First-principles data

[G0W0 with spin-orbit coupling] Be2Ge2As3P [C2, No. 5]: computed VBM–CBM gap = 1.45 eV
[HSE06] Mo3MgS4 [P-1, No. 2]: computed VBM–CBM gap = 1.87 eV
[HSE06] LuY35Mo6O72 [P1]: computed VBM–CBM gap = 3.64 eV
[HSE06] Ho2CF2 [P-3m1, No. 164] (remark: 4f levels left out): computed VBM–CBM gap = 1.92 eV
[r²SCAN] GaNiPu [P-62m, No. 189]: computed VBM–CBM gap = 0.00 eV
[HSE06] Zn7Rh(O2)8 [P-1]: computed VBM–CBM gap = 2.52 eV
[HSE06] NbKS2 [P6_3/mmc, No. 194]: computed VBM–CBM gap = 1.29 eV
[DD-RSH-CAM with spin-orbit coupling] GaZnAgTe3 [I-42d, No. 122]: computed VBM–CBM gap = 1.40 eV
[an optimally tuned hybrid with spin-orbit coupling] spinel Sc2MgSe4: computed VBM–CBM gap = 2.46 eV [lab value: optical gap 2.3 eV (a weak edge, below a stronger one near 2.8 eV, at 295 K, from a Tauc plot of absorption, on a powder)]
[HSE06] GaIn3P4 [P-43m, No. 215]: computed VBM–CBM gap = 1.64 eV [lab value: In0.75Ga0.25P (P63mc): band gap 1.6 eV (nanostructure, 10 K, photoluminescence assigned to band-to-band emission)]
[r2SCANh] Zn8Ga15TiO32 [R-3m]: computed VBM–CBM gap = 0.87 eV
[HSE06] SmBN2 [R-3c] (remark: 4f levels left out): computed VBM–CBM gap = 3.35 eV